DFT results

| compound | space group | system | observed | method | remark | result |
|---|---|---|---|---|---|---|
| orthorhombic magnesium titanium nitride (MgTiN2) | Pmmn, #59 | - | - | PBEsol | without LO-TO splitting | highest Γ-point phonon frequency 874 cm^-1 |
| cubic W3Hg intermetallic | Pm-3n, #223 | in the unit cell of Ta3Hg | - | HSE06 | without LO-TO splitting | highest Γ-point phonon frequency 146 cm^-1 |
| tetragonal In3IrAu2 intermetallic | P4/mmm, #123 | - | - | HSE06 | - | cell volume per atom 19 Å³ per atom |
| rhombohedral Ti2BTe | R-3m, #166 | - | - | PBEsol | - | mean density of states in a window of roughly ±0.2 eV centred on E_F 0.651 states/eV per atom; mean Fermi speed 3.347 10⁵ m/s; Hill shear modulus 79.01 GPa; Hill Young's modulus E_H 196.9 GPa; C11 223.5 GPa; C12 78.17 GPa |
| BaScGeF | P4/nmm | -1% biaxial strain in the (110) plane | - | r2SCAN | - | cell parameter a 4.661 angstrom; lattice parameter c 9.207 angstrom; theoretical density 4.550 g/cm3; mean nearest-neighbor separation 2.695 angstrom; distance from fluorine to the closest atom in its first coordination shell 2.676 angstrom; largest F–ligand distance in the first coordination shell 2.676 angstrom |
| tetragonal SrYAl4 intermetallic | I-4m2, #119 | - | - | HSE06 | - | lowest ω_opt(Γ) (< 0 if imaginary) 94.56 cm^-1 |
| Al2S2Te | I41md | - | - | r2SCAN | doubtful: two programs disagree under PBEsol | cell volume per atom 26 Å³ per atom |
| trigonal indium gallium aluminum arsenide (InGaAlAs3) | P3m1, #156 | +3% axial strain along [0001] at fixed cross-section | - | SCAN0 | - | computed E_g (direct) 1.558 eV |
| rhombohedral Ca2Pt3Ag intermetallic | R-3m, #166 | - | - | PBEsol | - | enthalpy of formation -0.7 eV atom⁻¹ |
| rhombohedral Al7P3AsSb3 | R3m, #160 | - | - | PBEsol | doubtful: the gap is so narrow that the bands may be inverted | m_h* (harmonic average over directions) 0.278 mₑ |
| tetragonal CaMgSbH | P4/nmm, #129 | - | - | PET-OMAD-S (machine-learned potential) | - | enthalpy of formation -0.7 eV atom⁻¹ |
| trigonal barium nickel bismuth oxide (BaNiBiO6) | P312, #149 | in the unit cell of BaPtBiO6 | - | HSE06 | - | spin polarization near the Fermi level -100 %; highest spin moment of any atom 0.188 μ_B |
| tetragonal lithium silver gallium selenide (LiAgGa2Se4) | I-4, #82 | - | - | PBEsol | - | m_e* 0.14 mₑ |
| trigonal indium tin antimonide (InSnSb) | P3m1, #156 | +1.5% axial strain along [0001] at fixed cross-section | - | LDA | - | mean density of states in a window of roughly ±0.2 eV centred on E_F 0.393 states/eV per atom; mean Fermi speed 9.014 10⁵ m/s; strain-induced change in total energy 1.468 meV/atom; uniaxial stress σ (positive in tension) 0.895 GPa |
| SrPdBr6 | R-3m | - | - | LDA | doubtful: it includes the strain energy of another functional's geometry | enthalpy of formation -1.2 eV atom⁻¹ |
| tetragonal lead cadmium tin telluride (Pb2CdSnTe4) | P4mm, #99 | - | - | LDA | - | cell volume per atom 30 Å³ per atom |
| orthorhombic sodium cadmium bromide (Na2CdBr4) | Cmmm, #65 | - | - | PBEsol+D3(BJ) | - | static dielectric constant ε_0 6 |
| La3GeSeS | C2 | - | - | r2SCAN+SOC | - | mean density of states in a window of roughly ±0.4 eV centred on E_F 0.349 states/eV per atom; energy relative to the composition-weighted average of La3GeSe2 and La3GeS2 in their Immm forms 4.393 meV/atom |
| MgZr3N | Pmmm | -3.6% biaxial strain in the (100) plane | - | PET-OMAD-S (machine-learned potential) | without LO-TO splitting | highest Γ-point phonon frequency 628 cm^-1 |
| cubic cobalt iron silicide (Co2FeSi) | Fm-3m, #225 | - | - | SevenNet-0 (machine-learned potential) | - | cell volume per atom 11 Å³ per atom |
| Ba4AsTe2I | I4/mmm | - | - | TPSS | - | m_e* 0.35 mₑ |
| cubic double perovskite Sr2MnWO6 | - | - | Sr2MnWO6 (P21/c): ordered moment 4.54 μB (for Mn, 2.4 K, neutron powder diffraction) | HSE06 | - | maximum phonon frequency at Γ (simulation cell) 883.6 cm^-1; highest spin moment of any atom 4.359 μ_B |
| monoclinic tungsten aluminum sulfide (WAlS4) | C2/m, #12 | - | - | PBEsol | - | lowest ω_opt(Γ) (< 0 if imaginary) 96.01 cm^-1 |
| c-boron nitride | - | uniaxial [001] strain of -2.4% | unstrained BN (F-43m): highest zone-centre phonon 1054 cm⁻¹ | PBEsol | without LO-TO splitting | highest Γ-point phonon frequency 1078 cm^-1 |
| Zr2Sn3S4Se6 | P3m1 | - | - | HSE06+D3(BJ) | - | enthalpy of formation -1.0 eV atom⁻¹ |
| orthorhombic TaMnIrNi intermetallic | Pmmm, #47 | - | - | r2SCAN+rVV10 | - | enthalpy of formation -0.4 eV atom⁻¹ |
| monoclinic KNa2H3F6 | C2/m, #12 | - | - | r2SCAN+D4 | - | mean electronic dielectric constant ε_∞ 1.707; static refractive index n(0) averaged over directions 1.306 |
| tetragonal scandium zirconium nitride (ScZrN2) | P4/mmm, #123 | - | - | r2SCAN | without LO-TO splitting | highest Γ-point phonon frequency 501 cm^-1 |
| Ca3In2Sn | Cmmm | - | - | BEEF-vdW | - | cell volume per atom 30 Å³ per atom |
| MgLaNO | Pmc21 | - | - | r2SCAN | - | computed energy gap 1.4 eV |
| LaPd2Ga | R-3m | - | - | TPSS | doubtful: it includes the strain energy of another functional's geometry | enthalpy of formation -0.8 eV atom⁻¹ |
| monoclinic Zn3AsBrCl2 | Pm, #6 | - | - | r2SCAN | - | average distance between Cl and its 2 nearest neighbours 2.457 angstrom; average distance between Br and its 2 nearest neighbours 2.433 angstrom |